With DFT-r2SCAN, we obtain for monoclinic K2SrI4 [C2/m, monoclinic] a mean atomic volume of 47.2 A^3/atom.
With N12, we obtain for Ag4SiGeTe6 [Cm] a mean atomic volume of 30.4 A^3/atom.
With BEEF-vdW, we obtain for monoclinic Au2CdSiSeTe3 [Cm, monoclinic] a mean atomic volume of 30.8 A^3/atom.
With WC, we obtain for zinc blende gallium(III) nitride (-2.4% biaxial strain in the (001) plane) a mean atomic volume of 11.6 A^3/atom. Experiment gives unstrained GaN (P63mc) a volume of 11.52 Å³/atom (diffraction).
Calculations on MgCdSi2P4 [I-4] with DFT (LDA) yield a mean atomic volume of 20.3 A^3/atom.
With DFT-PBEsol, we obtain for cubic NiF3 (nickel(III) fluoride) [Pm-3m, cubic] a mean atomic volume of 12.6 A^3/atom.
Calculations on rhombohedral BaCa2Si6 [R-3, rhombohedral] with DFT-r2SCAN yield a mean atomic volume of 23.0 A^3/atom.
With vdW-DF-C09, we obtain for monoclinic YScO4 [Cm, monoclinic] (at 3 GPa) a mean atomic volume of 11.4 A^3/atom.
Calculations on Ta2WTi3 [Amm2] with PET-MAD-S 1.6 (machine-learned potential) yield a mean atomic volume of 17.3 A^3/atom.
Calculations on tetragonal BeSnGe2P4 [I-4, tetragonal] with MACE-MPA-0 (machine-learned potential) yield a mean atomic volume of 20.8 A^3/atom.
With r2SCANh, we obtain for triclinic Ag2TlGaSSe3 [P1, triclinic] a mean atomic volume of 25.9 A^3/atom.
Calculations on orthorhombic In3SbSe2 [Fmmm, orthorhombic] with PET-OMAD-S (machine-learned potential) yield a mean atomic volume of 25.4 A^3/atom.